Simulation summary

Formula; Space group; lab value; Method; Average volume per atom [Å³/atom]
TiW2Re4; I4mm; -; DFT (PBEsol); 15
MgSc2SnSi; Pmc21; -; PET-OMat-S (machine-learned potential); 21
copper germanium selenide; Cmc21; Cu2GeSe3 (Cc): volume 21.48 Å³/atom (293 K, diffraction); r2SCAN meta-GGA; 22
Rb2AgCl7; C2/m; -; r2SCAN meta-GGA; 30
Mg2CdZnO4; I-42m; -; MACE-MPA-0 (machine-learned potential); 13
Ag2AuVS4; I-42m; -; DFT (PBEsol); 21
MgSc5N6; C2/m; -; DFT (PBEsol); 11
hexagonal YH3O3; P63/m; volume 8.59 Å³/atom (diffraction); HSE06 hybrid DFT; 9
Sr3Bi2O; Cmcm; -; SevenNet-0 (machine-learned potential); 33
PdTl2BrCl5; I4mm; -; HSE06 hybrid DFT; 28
Al2Te5; I4/m; -; DFT (PBEsol); 30
La3PuBr12; P-6; -; PET-OMat-S (machine-learned potential); 32